Simulation summary

Mn2Cd13Hg16Li4Se32 (space group #35) | r²SCAN+rVV10 | maximum local magnetic moment 4.26 μ_B | magnetization 0.00 T | absolute spin polarisation at the Fermi level 0.00 % | FM stabilisation energy against the most favourable competing order -5 meV per magnetic atom
CoNi2B3 (space group Cmcm) | r²SCAN | maximum local magnetic moment 0.64 μ_B | magnetization 0.00 T | absolute spin polarisation at the Fermi level 0.00 % | FM stabilisation energy against the most favourable competing order -15 meV per magnetic atom
AgGeTeO6 (space group #5) | r²SCAN | maximum local magnetic moment 0.47 μ_B | magnetization 0.00 T | FM stabilisation energy against the most favourable competing order -45 meV per magnetic atom
Ni7Y7LiSiF40 (space group #1) | r²SCAN+U (remark: the magnetic order is undecided) | maximum local magnetic moment 1.75 μ_B | magnetization 0.03 T | FM stabilisation energy against the most favourable competing order -6.9 meV per magnetic atom
V4Ag11O16 (space group #1) | r²SCAN+U | maximum local magnetic moment 0.06 μ_B | magnetization 0.01 T | absolute spin polarisation at the Fermi level 22 %
Mn2Ca2N3 (space group #12) | r²SCAN | maximum local magnetic moment 2.84 μ_B | magnetization 0.00 T | absolute spin polarisation at the Fermi level 0.00 % | FM stabilisation energy against the most favourable competing order -410 meV per magnetic atom
Co4LuSi2 (space group #136) | r²SCAN (remark: the magnetic order is undecided) | maximum local magnetic moment 1.50 μ_B | magnetization 0.70 T | absolute spin polarisation at the Fermi level 28 % | FM stabilisation energy against the most favourable competing order 0.0 meV per magnetic atom
cubic Ti2CuS4 | r²SCAN | maximum local magnetic moment 0.31 μ_B | magnetization 0.07 T | absolute spin polarisation at the Fermi level 55 % | FM stabilisation energy against the most favourable competing order 7 meV per magnetic atom
Ir2TaTi (space group #123) | r²SCAN (remark: the magnetic order is undecided) | maximum local magnetic moment 0.26 μ_B | magnetization 0.00 T | absolute spin polarisation at the Fermi level 0.00 % | FM stabilisation energy against the most favourable competing order -3 meV per magnetic atom
CsGdO2 (space group P63/mmc) | r²SCANh | maximum local magnetic moment 6.90 μ_B | magnetization 0.00 T | FM stabilisation energy against the most favourable competing order -3 meV per magnetic atom
ScCrO3 (space group R-3) | HSE | maximum local magnetic moment 2.46 μ_B | magnetization 0.00 T | FM stabilisation energy against the most favourable competing order -15 meV per magnetic atom [experimental value: ScCrO3 (Pnma): ordered moment = 2.7 μB (for Cr, 1.5 K, neutron powder diffraction)]
W17FeS36 (space group #38) | r²SCAN+rVV10 (remark: the magnetic order is undecided) | maximum local magnetic moment 2.30 μ_B | magnetization 0.02 T | absolute spin polarisation at the Fermi level 100 % | FM stabilisation energy against the most favourable competing order 0.0 meV per magnetic atom